First-principles data

Pd3 Sb2 in Ibam was studied in LDA (remark: doubtful: it includes the strain energy of another functional's geometry), where its formation energy from the elements equals -0.43 eV per atom.
As1 Ge1 S3 in C2/m was studied in HSE06 (remark: doubtful), where its optical constant k at λ = 589 nm equals 0.000.
AgCu2O4 in Imma (-1.5% biaxial strain in the (010) plane, other dimensions held) was studied in PBEsol, where its calculated VBM–CBM gap equals 0.00 eV.
Experimentally, As2 S1 Se2 (amorphous) has an optical gap of 1.62 eV (298 K, photon energy where absorption coefficient is about 8 cm-1, optical transmission). As2 S1 Se2 in C2/m was studied in r²SCAN+D4, where its calculated VBM–CBM gap equals 0.79 eV.
Within HSEsol, Al2 Ir1 Mn2 Pt1 Ru2 in P-4m2 is found to have a net spin moment of 0.94 μB/atom.
Cr1 Hf1 N4 Ti2 in R3m (under 4 GPa pressure) was studied in PBEsol, where its lattice parameter along the a axis equals 3.030 Å, its lattice parameter c equals 28.60 Å, its mass density equals 8.372 g/cm3, its avg. NN distance r_NN equals 2.100 Å, its shortest Ti–neighbor distance in the first coordination shell equals 2.105 Å and its maximum first-shell bond length around titanium equals 2.127 Å.
Mg2SeTe in Pmn21 (Pm order with 50% unlike pairs) was studied in r²SCAN (remark: doubtful: a label or description may not fit the structure that was computed), where its energy difference ΔE with respect to the P3m1 ordered configuration equals -6.477 meV atom⁻¹.
Mo1 N2 Zn1 in P-6m2 was studied in LDA (remark: doubtful: it includes the strain energy of another functional's geometry), where its energy difference ΔE with respect to the P63/mmc ordered configuration equals 321.6 meV atom⁻¹.
Within MACE-MPA-0 (machine-learned potential), lead metastannate in R-3 (remark: doubtful: it relaxed to a cell whose proportions differ from the given one's by over 8%) is found to have a Voigt–Reuss–Hill shear modulus of 12.61 GPa, a Young's modulus (Voigt–Reuss–Hill average) of 33.09 GPa, an elastic tensor component C11 of 119.0 GPa, an elastic tensor component C12 of 47.02 GPa, an elastic tensor component C13 of 9.97 GPa and an elastic tensor component C33 of 16.21 GPa.
F1 Na3 S1 in Pm-3m was studied in HSE06, where its calculated direct gap E_g,dir equals 3.744 eV and its median optical transition energy E_med equals 7.759 eV.
Pd6InSb in P4/mmm was studied in r²SCAN, where its volume per atom equals 16.1 Å³/atom.
La3MnAlS7 in P63 (spins alternating (0001) planes) was studied in HSE12, where its calculated direct gap E_g,dir equals 3.473 eV and its largest local magnetic moment (spin contribution) equals 4.456 Bohr magnetons.
HfZrGa2 in C2 was studied in r²SCAN, where its shortest Hf–neighbor distance in the first coordination shell equals 2.789 Å and its maximum first-shell bond length around hafnium equals 2.980 Å.
Within SevenNet-l3i5 (machine-learned potential), C4 Nb2 Si1 Ta1 in P3m1 (ordered, space group P3m1, 30% unlike pairs) is found to have a volume per atom of 13.4 Å³/atom.
Within PBEsol, Mn1 Pd4 Zr3 in P4/mmm is found to have a volume per atom of 16.5 Å³/atom.
Co1 Fe1 Ta10 in I4/mmm was studied in PBEsol, where its volume per atom equals 16.3 Å³/atom.
Within WC, VWFe4 in F-43m (remark: doubtful) is found to have a net spin moment of 0.76 μB/atom.
Cl6 Cs2 Hg1 Pb1 in Fm-3m was studied in PET-MAD-S 1.6+D3(BJ) (machine-learned potential), where its speed of sound (longitudinal, polycrystalline) equals 3.079 km/s, its polycrystalline transverse sound velocity equals 1.498 km/s and its θ_D from the mean sound velocity equals 157.0 K.
Within HSE12s, Mg1 Mn2 Pb1 Te4 in R3m (same cell size and shape as MgHgMn2Te4) is found to have a calculated VBM–CBM gap of 1.44 eV.
Mo2 Se5 Te3 V1 W1 in Pm (under 1.5 GPa pressure) was studied in r²SCAN+D3(BJ), where its lattice parameter along the a axis equals 5.839 Å, its lattice constant b equals 3.372 Å, its lattice parameter c equals 13.15 Å, its mass density equals 7.721 g/cm3, its avg. NN distance r_NN equals 2.546 Å and its shortest V–neighbor distance in the first coordination shell equals 2.465 Å.
Within SevenNet-0 (machine-learned potential), H6 Rh1 Sr1 in R-3m (remark: without LO-TO splitting) is found to have a highest phonon wavenumber at q = 0 (without LO–TO splitting) of 1830 cm⁻¹.
Al1 Cu4 Li1 in C2/m was studied in r²SCAN (remark: without LO-TO splitting), where its highest phonon wavenumber at q = 0 (without LO–TO splitting) equals 508 cm⁻¹.
Within PBEsol, Au1 B1 Se2 in I-42d is found to have a formation energy from the elements of 0.07 eV per atom.
As measured, ZnV2O6 (C2) has an optical gap of 2.09 eV (from a Tauc plot for an indirect gap, at an unstated temperature, by diffuse reflectance, on a powder). zinc metavanadate in C2 (uniaxial [100] strain of -3%) was studied in PBEsol, where its calculated VBM–CBM gap equals 2.43 eV.
Au2 Ga1 Pd1 Zr8 in P422 was studied in r²SCAN, where its volume per atom equals 20.8 Å³/atom.
Within PBEsol, MgCd4S3Te2 in R3m (on the lattice of MgZn4S3Te2) (remark: doubtful: the gap is so narrow that the bands may be inverted) is found to have a directionally averaged hole effective mass (harmonic mean) of 0.266 mₑ.
Within HSE06, Cl6 Pb1 Sr1 in R-3 is found to have a calculated VBM–CBM gap of 2.69 eV.
TaV5 in P-3m1 was studied in vdW-DF2, where its N(E) within ~0.2 eV of E_F equals 1.696 states/eV per atom.
Within HSE06, Ag1 Al1 S4 Ti1 in C2 is found to have a volume per atom of 23.3 Å³/atom.
Within PBEsol, metallic lead in Im-3m is found to have a N(E) within ~0.2 eV of E_F of 0.571 states/eV per atom and an avg. Fermi velocity v_F of 13.56 10⁵ m/s.
Within OFR2, Co2PtNi in P4/mmm (-2.4% biaxial strain in the (001) plane) is found to have a net spin moment of 1.14 μB/atom.
Within r²SCAN, Ba1 Ca3 O4 in Cmmm (under 6 GPa pressure) is found to have a volume per atom of 14.9 Å³/atom.